DFT results

| Crystal | Symmetry | measured | Theory | ΔEf [eV/atom] |
|---|---|---|---|---|
| W₂TeSeS₂ | #31 | - | r²SCAN+D4 | -0.60 |
| BaTe₂ | #140 | - | PBE | -1.21 |
| La₂AgHg₃ | #191 | - | r2SCAN | -0.53 |
| Rb₂PtS₂ | #71 | - | r2SCAN | -1.10 |
| MgNi2H6 | Fd-3m | - | r2SCAN | 0.07 |
| Cu₃GeO₅ | #25 | - | PBEsol | -0.86 |
| RhTeCl | #59 | - | r²SCAN+D4 | -0.64 |
| SrPd₂Cd | #166 | - | r2SCAN | -0.60 |
| (CNBr)(CNCl) | Pmmn | - | r²SCAN+D4 | 0.42 |
| H₃PO₂ | #4 | H3PO2 (phase not stated): formation enthalpy -604.6 kJ/mol, or -1.044 eV/atom (298 K) | r²SCAN+D4 | -1.05 |
| Li₂FeS₂ | #7 | - | r2SCAN | -1.07 |
| KZnAs | #194 | - | PBE | -0.48 |
| LiCuFe₂S₄ | #31 | - | r2SCAN | -0.74 |
| Na₅La₃O₇ | #119 | - | r²SCAN+rVV10 | -2.60 |
| RbI₃ | #62 | formation enthalpy -345 kJ/mol (orthorhombic) | r²SCAN+rVV10 | -0.91 |
| NaBH₄ | #146 | NaBH4 (cubic, Fm-3m): formation enthalpy -183.3 kJ/mol (298 K) | r2SCAN | -0.36 |
| Bi₂ZnFeO₆ | #6 | - | r²SCAN+U | -1.39 |
| BaCu₂O₂F₂ | #80 | - | r2SCAN | -1.97 |
| CuBe₂BS₄ | #31 | - | r2SCAN | -0.83 |
| NiBr₂ | #141 | NiBr2 (R-3m): formation enthalpy -50.7 kcal/mol (298 K) | r²SCAN+rVV10 | -0.59 |
| YCd(CO₃)₂ | #148 | - | r2SCAN | -1.90 |
| EuBe₃Al₂O₇ | #8 | - | r2SCAN | -3.09 |
| Ni(NH₃)₂Br₂ | #44 | - | r²SCAN+rVV10 | -0.51 |
| Pt₃Te₄ | #164 | - | r²SCAN+rVV10 | -0.38 |
| Mn₃Se₄ | #121 | - | r2SCAN | -0.67 |
| Cs4Pb5 | P21 | - | r2SCAN | -0.34 |
| HgPdI₃ | #2 | - | vdW-DF3-opt2 | -0.16 |
| K₂B₃H₁₁ | #8 | - | PBE | -0.30 |
| NaC4N3 | P-1 | - | r2SCAN | 0.12 |
| LiMn2O4 | Imma | LiMn2O4 (Fd-3m): formation enthalpy -1381 kJ/mol (298 K) | r²SCAN+rVV10 | -2.20 |
| Li₆Rh₂ZnGe | #38 | - | PBE | -0.32 |
| Y₅Mg₉Ga₄ | #38 | - | r2SCAN | -0.34 |